TeZn [C2/m, monoclinic] was studied in r²SCAN+D3(BJ), where its average volume per atom equals 27.9 A^3/atom. When TeZn (F-43m) is measured, the volume is 28.22 Å³/atom (diffraction).